Calculated properties

Ag1 Pt1 Zn2 (Fm-3m) was studied in r²SCAN, where its optical absorption per unit volume of a small spherical particle in water between 400 and 700 nm equals 37 μm²/μm³ and its optical absorption per unit volume of a small spherical particle in water between 700 and 1350 nm equals 0.98 μm²/μm³.
Within r2SCAN+rVV10, PdPTe (Pbcn) is found to have a shortest P–P distance of 2.19 angstrom, a minimum Pd–P interatomic distance of 2.33 angstrom and a minimum P–Te interatomic distance of 2.52 angstrom.
Within r²SCAN, In3 Mg1 Rh4 (I4/mmm) is found to have an optical absorption per unit volume of a small spherical particle in water between 400 and 700 nm of 19 μm²/μm³ and an optical absorption per unit volume of a small spherical particle in water between 700 and 1350 nm of 5.9 μm²/μm³.
Within r²SCAN, Ca8 Ge1 Pt2 (Cm) is found to have a ΔE_f of -0.56 eV/atom.
Within r²SCAN, Ag2PdSn (F-43m) is found to have an interband ε_2 at 0.5 eV of 82, an interband ε_2 at 0.75 eV of 21, an interband ε_2 at 1 eV of 8.0, an interband ε_2 at 1.25 eV of 4.3, an interband ε_2 at 1.5 eV of 2.7 and an interband ε_2 at 2 eV of 1.3.
ordered Zn2Ga0.5Al2.5 (C2/m) was studied in r²SCAN, where its Re ε_r at 633 nm wavelength equals -49 and its ε_2 at 633 nm equals 18.
Within r²SCAN, V2 Zn1 (P21/m) is found to have a V_zz(Zn) of 3.89 ×10²¹ V/m², a η of the EFG at Zn of 0.28, an unsigned quadrupole coupling constant (QCC) of Zn of 11.5 MHz and a highest pure quadrupole resonance frequency of zinc of 3.39 MHz.
Al1 Co1 La4 (P21/m) was studied in r²SCAN, where its worst-axis resistivity scaling figure of merit ρ_0 × λ equals 32.7 ×10⁻¹⁶ Ω m² and its spin polarization P of the electric current equals 7 %.
Within r2SCAN+U, Co1 Nb2 O9 Ra3 (P-3m1) is found to have an unsigned quadrupole coupling constant (QCC) of Nb of 7.06 MHz and a highest pure quadrupole resonance frequency of niobium of 1.17 MHz.
B2 Ni1 O6 Si1 (R-3) was studied in r2SCAN+U, where its atomic volume equals 8.1 Å3/atom.
Co1 Mg1 O7 P2 (P-1) was studied in r2SCAN+U, where its spacing between the uppermost valence band and the next one of like spin equals 0.11 eV.
S2 Sn1 (I-42d) was studied in r2SCAN+rVV10, where its ratio of bulk to shear moduli (K/G) equals 1.73, its longitudinal wave velocity equals 3.02 km/s, its shear wave velocity equals 1.72 km/s, its mean acoustic wave velocity equals 1.92 km/s, its Debye temperature equals 190 K and its minimum lattice thermal conductivity equals 0.40 W/m-K.
Within r²SCAN, Mn1 Ni1 Sc1 Si2 (I-4m2) is found to have a V_zz(Si) of -1.67 ×10²¹ V/m² and a η of the EFG at Si of 0.23.
Within r2SCAN+rVV10, La4GeSbS2 (P2/m) is found to have a D(E_F) with spin-orbit interaction of 0.30 per eV per atom.
Sc2Se3 (P-1) was studied in r²SCAN, where its average Bader volume of Sc equals 10.7 Å^3 and its average Bader volume of Se equals 33.5 Å^3.
Within r²SCAN, Al2 B1 Ca1 Fe2 (P4/mmm) is found to have a total magnetic moment per atom of 0.00 μB per atom.
Within r²SCAN, ordered PdIn0.75Al0.25 (R3) is found to have an optical absorption per unit volume of a small spherical particle in water between 400 and 700 nm of 18 μm²/μm³ and an optical absorption per unit volume of a small spherical particle in water between 700 and 1350 nm of 5.4 μm²/μm³.
Within r2SCAN+U, Co1 Mg6 Mn1 O8 (P4/mmm) is found to have an atomic volume of 9.6 Å3/atom.
Within r²SCAN, Cu1 Eu2 S3 (Pnma) is found to have an atomic volume of 21.1 Å3/atom.
Mn1 O7 Sr3 Ti1 (I4mm) was studied in r2SCAN+U, where its bulk modulus B_0 equals 153 GPa.
YAgO3 (Pbcm) was studied in r²SCAN, where its atomic volume equals 13.2 Å3/atom.
NaCmI4 (P-1) was studied in r2SCAN+rVV10, where its avg. Bader charge (Na) equals 0.88 e, its mean net atomic charge of curium from Bader analysis equals 1.81 e and its avg. Bader charge (I) equals -0.67 e.
Within r2SCAN+rVV10, Ce1 I2 O2 Y1 (P4mm) is found to have a m* of holes parallel to the (001) plane of 40 m_e.
Ca2As2Te (I4/mmm) was studied in r2SCAN+rVV10, where its optical absorption per unit volume of a small spherical particle in water between 400 and 700 nm equals 34 μm²/μm³ and its optical absorption per unit volume of a small spherical particle in water between 700 and 1350 nm equals 1.4 μm²/μm³.
Within r2SCAN+U shifted to the HSE06 gap, Nb1 O4 V1 (I41/a) is found to have a refractive index in the long-wavelength limit of 2.42, a high-frequency dielectric constant of 5.83, a real part of the complex refractive index at 589 nm of 2.52, a Δn(λ → ∞) of 0.148, a double refraction for 589 nm light of 0.168 and an E_onset (direct absorption, α = 1/μm) of 2.85 eV.
RuIrO4 (I41md) was studied in HSE06, where its calculated band gap E_g equals 0.50 eV.
Ag2Au9Ga4 (P-3m1) was studied in r²SCAN, where its N_4d(E_F) of Ag in states/(eV·Ag atom) equals 0.062, its N_5d(E_F) of Au in states/(eV·Au atom) equals 0.11, its N_4s(E_F) of Ga in states/(eV·Ga atom) equals 0.17 and its N_4p(E_F) of Ga in states/(eV·Ga atom) equals 0.45.
Within HSE06, Ca1 Sb2 Zr1 (R-3m) is found to have a calculated band gap E_g of 0.00 eV.
Ag1 Cr5 S8 (P21/m) was studied in r²SCAN, where its modulus of rigidity (G) equals 25.3 GPa, its E-modulus equals 67.2 GPa, its Poisson coefficient equals 0.33, its ρ equals 4.06 g/cm3, its bulk modulus equals 63.1 GPa and its A^U equals 4.3.
Ba1 P2 (Pc) was studied in r2SCAN+rVV10, where its single-crystal elastic constant C46 equals 3.2 GPa.
Cs1 Fe1 O7 P2 (P21/c) was studied in r2SCAN+U, where its atomic volume equals 14.3 Å3/atom. As measured, Cs1 Fe1 O7 P2 (P21/c) has a volume of 14.09 Å³/atom (293 K, diffraction).
Au3 Cu1 Pd4 (I4/mmm) was studied in r²SCAN, where its L* (CIELAB colour) equals 81, its a* value equals 1, its yellowness (b*) equals 6 and its CIE 1976 a,b chroma equals 6.